{"compound": "SbVSe4", "space_group": "P63/mmc", "method": "PBE+D3(BJ)", "lattice constant a [Å]": 3.536, "c [Å]": 24.44, "crystallographic density D_x [g/cm3]": 6.132, "⟨d_NN⟩ [Å]": 2.655, "min. V–1NN distance [Å]": 2.519, "longest V bond length in the first coordination shell [Å]": 2.519}
{"compound": "GdNi10Si2", "space_group": "Immm", "method": "PBE+U", "lattice constant a [Å]": 4.770, "lattice parameter b [Å]": 7.984, "c [Å]": 8.245}
{"compound": "orthorhombic silver aluminium oxide", "system": "-2.4% biaxial strain parallel to (010)", "method": "PBEsol", "lattice constant a [Å]": 5.223, "lattice parameter b [Å]": 7.088, "c [Å]": 5.316, "crystallographic density D_x [g/cm3]": 5.632, "⟨d_NN⟩ [Å]": 1.894, "min. Ag–1NN distance [Å]": 2.301, "lab value": "AgAlO2 (Pna21): a = 5.431, b = 6.98, c = 5.375 Å (diffraction, on the paper's own axes)"}
{"compound": "Ba2SnTiO6", "space_group": "P4/mmm, No. 123", "method": "PBE", "lattice constant a [Å]": 4.119, "c [Å]": 8.197, "crystallographic density D_x [g/cm3]": 6.414, "⟨d_NN⟩ [Å]": 2.192, "min. Ba–1NN distance [Å]": 2.860, "longest Ba bond length in the first coordination shell [Å]": 2.951}
{"compound": "AlPO4 (aluminium orthophosphate)", "space_group": "P63mc, No. 186", "system": "-2.4% biaxial strain parallel to (0001)", "method": "PBE", "lattice constant a [Å]": 5.208, "c [Å]": 8.885, "crystallographic density D_x [g/cm3]": 1.941, "⟨d_NN⟩ [Å]": 1.552, "min. Al–1NN distance [Å]": 1.715, "longest Al bond length in the first coordination shell [Å]": 1.731, "lab value": "unstrained AlPO4 (phase not stated): density 2618 kg/m³ (single crystal)"}
{"compound": "Mo3Ni2Si", "space_group": "Fd-3m, No. 227", "method": "PBE", "lattice constant a [Å]": 10.83}
{"compound": "PtNiAl3", "space_group": "P3m1, No. 156", "system": "-0.5% biaxial strain parallel to (11-20)", "method": "PBEsol", "lattice constant a [Å]": 4.097, "c [Å]": 5.015, "crystallographic density D_x [g/cm3]": 7.591, "⟨d_NN⟩ [Å]": 2.460, "min. Pt–1NN distance [Å]": 2.488, "longest Pt bond length in the first coordination shell [Å]": 2.831}
{"compound": "K3Cl2I", "space_group": "P-6m2, No. 187", "system": "P = 6 GPa", "method": "LDA", "lattice constant a [Å]": 4.003, "c [Å]": 11.40, "crystallographic density D_x [g/cm3]": 3.307, "⟨d_NN⟩ [Å]": 2.945, "min. I–1NN distance [Å]": 3.175, "longest I bond length in the first coordination shell [Å]": 3.175}
{"compound": "NaInGeS4", "space_group": "P63", "system": "at 2 GPa", "method": "PBE", "lattice constant a [Å]": 6.298, "c [Å]": 11.45, "crystallographic density D_x [g/cm3]": 2.861, "⟨d_NN⟩ [Å]": 2.369, "min. S–1NN distance [Å]": 2.179, "longest S bond length in the first coordination shell [Å]": 2.445}
{"compound": "Zr10Al3Sb3", "space_group": "P-62m, No. 189", "system": "+1.2% biaxial strain parallel to (0001)", "method": "PBE", "lattice constant a [Å]": 8.487, "c [Å]": 5.689, "crystallographic density D_x [g/cm3]": 6.356, "⟨d_NN⟩ [Å]": 2.880, "min. Sb–1NN distance [Å]": 2.937, "longest Sb bond length in the first coordination shell [Å]": 3.382}
{"compound": "LaCr9Si4", "space_group": "I4/mcm, No. 140", "method": "PBE", "lattice constant a [Å]": 8.044, "c [Å]": 11.86}
{"compound": "Ge3Si3N8", "space_group": "C2", "system": "+2.4% biaxial strain in the (010) plane", "method": "PBE", "lattice constant a [Å]": 9.661, "lattice parameter b [Å]": 6.523, "c [Å]": 6.779, "crystallographic density D_x [g/cm3]": 4.510, "⟨d_NN⟩ [Å]": 1.785, "min. Ge–1NN distance [Å]": 1.857}
{"compound": "Cu2PbPAs", "space_group": "P4mm, No. 99", "system": "P = 6 GPa", "method": "PBE", "lattice constant a [Å]": 3.664, "c [Å]": 7.293, "crystallographic density D_x [g/cm3]": 7.468, "⟨d_NN⟩ [Å]": 2.481, "min. P–1NN distance [Å]": 2.374, "longest P bond length in the first coordination shell [Å]": 2.374}
{"compound": "GeS (germanium(II) sulfide)", "space_group": "R3m, No. 160", "method": "LDA", "lattice constant a [Å]": 3.736, "c [Å]": 9.364, "crystallographic density D_x [g/cm3]": 4.607, "⟨d_NN⟩ [Å]": 2.546, "min. S–1NN distance [Å]": 2.546, "longest S bond length in the first coordination shell [Å]": 2.789, "lab value": "GeS (amorphous): density 3.31 g/cm³ (red-brown form, specific gravity)"}
{"compound": "ordered Ta0.5Nb0.5N", "space_group": "P-6, No. 174", "method": "PBE", "lattice constant a [Å]": 5.231, "c [Å]": 5.831, "crystallographic density D_x [g/cm3]": 10.88, "⟨d_NN⟩ [Å]": 2.088}
{"compound": "MoReS4", "space_group": "Pm, No. 6", "method": "PBE+D3(BJ)", "lattice constant a [Å]": 5.461, "lattice parameter b [Å]": 3.115, "c [Å]": 6.273, "crystallographic density D_x [g/cm3]": 6.672, "⟨d_NN⟩ [Å]": 2.386, "angle between the a and c axes of the conventional cell [deg]": 106.8}